{"formula": "Al₃GaN₄", "sg": "P3m1", "xc": "mBJ", "hole effective mass (harmonic mean over directions) [m0]": 0.801}
{"formula": "AsBiGaIn", "sg": "P3m1", "case": "constrained to the InGaAsSb lattice", "xc": "r2SCAN meta-GGA", "⟨v_F⟩ [10⁵ m/s]": 3.633}
{"formula": "Sn9Si3O16", "sg": "C222", "case": "-1.5% biaxial strain in the (001) plane", "xc": "r2SCAN meta-GGA", "remark": "doubtful", "hole effective mass (harmonic mean over directions) [m0]": 1.464}
{"formula": "PtS₂Se₆W₃", "sg": "P3m1", "xc": "optB88-vdW", "density of states within about 0.4 eV of the Fermi energy [states/eV per atom]": 0.234}
{"formula": "CoNb₂O₉Pb₃", "sg": "Cm", "xc": "r2SCAN meta-GGA", "net magnetization [μB per atom]": 0.2}
{"formula": "scandium aluminate perovskite", "sg": "Pnma", "case": "ε_biax = +1.5% in the (010) plane", "measured": "unstrained ScAlO3 (Pnma): volume = 9.30 Å³/atom (diffraction)", "xc": "PET-OMat-S (machine-learned potential)", "cell volume per atom [Å^3/atom]": 10}
{"formula": "AlInN₂", "sg": "P3m1", "measured": "Al0.5In0.5N (alloy, wurtzite, P63mc): optical gap = 2.56 eV (film, sputtered on sapphire, degenerate n-type 10^20-10^21 cm-3, Burstein-Moss shifted)", "xc": "DFT (PBEsol)", "calculated band gap [eV]": 0.8}
{"formula": "GaHF", "sg": "F-43m", "case": "at 12 GPa", "xc": "DFT (PBEsol)", "density of states within about 0.2 eV of the Fermi energy [states/eV per atom]": 0.525, "⟨v_F⟩ [10⁵ m/s]": 3.195}
{"formula": "MoTe₄Ti", "sg": "P4/mmm", "xc": "vdW-DF-cx", "density of states within about 0.2 eV of the Fermi energy [states/eV per atom]": 1.172, "electron spin polarization in an energy window around E_F [%]": -1.39, "highest spin magnetic moment among all atomic sites [Bohr magnetons]": 1.207}
{"formula": "TaMo", "sg": "Pm-3m", "case": "+1.8% shear strain between [001] and [110]", "xc": "EAM (force field)", "total energy per atom referenced to zero strain [meV/atom]": 1.674, "shear stress σ_s [GPa]": 1.784}
{"formula": "Ba₅MnNb₄O₁₅", "sg": "R3̄m", "xc": "PBE+U", "cell volume per atom [Å^3/atom]": 14}
{"formula": "titanium orthosilicate (TiSiO₄)", "sg": "P2", "case": "+1.6% strain along the [010] axis, no transverse cell relaxation", "xc": "HSE06 hybrid DFT", "calculated band gap [eV]": 5.7}
{"formula": "LaLuO₈Ta₂", "sg": "C2", "case": "(100) biaxial strain, ε_∥ = -3.6%, ε_⊥ = 0", "xc": "MACE-MPA-0 (machine-learned potential)", "total energy per atom referenced to zero strain [meV/atom]": 38.85, "average of the two in-plane principal stresses (tension taken as positive) [GPa]": -14.68}
{"formula": "CrGe₂Si₂W", "sg": "Amm2", "case": "ε_biax = +1% in the (100) plane", "xc": "DFT (PBE)", "lattice parameter a [Å]": 4.553, "unit cell dimension b [Å]": 4.620, "unit cell dimension c [Å]": 8.040, "D_calc [g/cm3]": 8.587, "avg. NN distance r_NN [Å]": 2.596, "shortest bond length from W to its first coordination sphere [Å]": 2.599}
{"formula": "C₆Ge₅Pb", "sg": "P3m1", "xc": "PET-MAD-S 1.6 (machine-learned potential)", "stiffness matrix element C44 [GPa]": 102.7, "polycrystalline Poisson's ratio ν (Hill average)": 0.198, "polycrystalline longitudinal sound velocity [km s⁻¹]": 6.895, "speed of sound (shear waves, polycrystal) [km s⁻¹]": 4.231, "Θ_D (elastic) [K]": 592.2}
{"formula": "Al₅Cu", "sg": "R3̄c", "xc": "DFT (PBE)", "density of states within about 0.4 eV of the Fermi energy [states/eV per atom]": 0.441}
{"formula": "Fe₃Ni₃Se₈", "sg": "C2/m", "xc": "optB88-vdW", "net magnetization [μB per atom]": 0.2}
{"formula": "wurtzite aluminum nitride", "sg": "P6₃mc", "case": "ε_biax = -2.4% in the (0001) plane", "xc": "MEAM (force field)", "total energy per atom referenced to zero strain [meV/atom]": 14.39, "average of the two in-plane principal stresses (tension taken as positive) [GPa]": -9.506}
{"formula": "CMoOW", "sg": "P3m1", "case": "constrained to the TaWCO lattice", "xc": "DFT (PBE)", "density of states within about 0.2 eV of the Fermi energy [states/eV per atom]": 0.427, "⟨v_F⟩ [10⁵ m/s]": 2.566}
{"formula": "thallium fluoride (TlF)", "sg": "Fm3̄m", "xc": "r2SCAN+rVV10", "hole effective mass (harmonic mean over directions) [m0]": 0.469}
{"formula": "NbSi₈Ti₂Zr", "sg": "Pm", "case": "+2% strain along the [100] axis, no transverse cell relaxation", "xc": "DFT (PBE)", "density of states within about 0.4 eV of the Fermi energy [states/eV per atom]": 0.377, "total energy per atom referenced to zero strain [meV/atom]": 4.396, "uniaxial stress (+ tensile, − compressive) [GPa]": 4.676}
{"formula": "copper(I) iodide (CuI)", "sg": "P4/nmm", "case": "[110] axis strained uniaxially by +2%", "measured": "unstrained CuI (zinc blende (gamma), F-43m): highest zone-centre phonon = 133.3 cm⁻¹ (single crystal, 10 K, first-order Raman scattering)", "xc": "DFT-LDA", "remark": "without LO-TO splitting", "maximum zone-center phonon frequency (no LO-TO splitting) [cm-1]": 181}
{"formula": "Mo₃SnTe₈", "sg": "Pmm2", "case": "[100]–[001] shear strain: +2.25%", "xc": "rev-vdW-DF2", "density of states within about 0.4 eV of the Fermi energy [states/eV per atom]": 0.388, "total energy per atom referenced to zero strain [meV/atom]": 1.317, "shear stress σ_s [GPa]": 0.741}
{"formula": "Ca₃NiO₉Ru₂", "sg": "Cmcm", "xc": "r2SCAN meta-GGA", "net magnetization [μB per atom]": 0.0}
{"formula": "CSi₆Sn", "sg": "P4̄2m", "xc": "DFT (PBE)", "wavenumber of the lowest-lying optical phonon at the Brillouin zone centre (negative if imaginary) [cm-1]": 82.52}
{"formula": "Al₃AsSb₂", "sg": "Imm2", "xc": "r2SCANh", "calculated minimum direct energy gap [eV]": 1.998}
{"formula": "Cd₄SeTe₃", "sg": "P4̄3m", "xc": "PET-OMat-S+D3(BJ) (machine-learned potential)", "formation energy from the elements [eV atom⁻¹]": -0.4}
{"formula": "GeSi₃TiZr", "sg": "C2", "case": "ε_biax = +1% in the (001) plane", "xc": "DFT-LDA", "cell volume per atom [Å^3/atom]": 15}
{"formula": "PdSi₂Ti", "sg": "Pmmm", "xc": "DFT (PBEsol)", "compression modulus [GPa]": 164}
{"formula": "Cd₂SeTe", "sg": "R3̄m", "case": "constrained to the Sn₂SeTe lattice", "xc": "PET-MAD-S 1.6 (machine-learned potential)", "remark": "without LO-TO splitting", "maximum zone-center phonon frequency (no LO-TO splitting) [cm-1]": 116}
{"formula": "Ag₂AsIPb", "sg": "P3m1", "xc": "PBE+D3", "hole effective mass (harmonic mean over directions) [m0]": 0.268, "Hill-averaged shear modulus G_H [GPa]": 6.71, "VRH Young's modulus [GPa]": 18.89, "stiffness matrix element C11 [GPa]": 49.48, "stiffness matrix element C12 [GPa]": 31.11}
{"formula": "SSe₃TaW", "sg": "Pm", "case": "[100] axis strained uniaxially by +3%", "xc": "PBE+D3(BJ)", "density of states within about 0.4 eV of the Fermi energy [states/eV per atom]": 0.345, "total energy per atom referenced to zero strain [meV/atom]": 8.468, "uniaxial stress (+ tensile, − compressive) [GPa]": 4.819}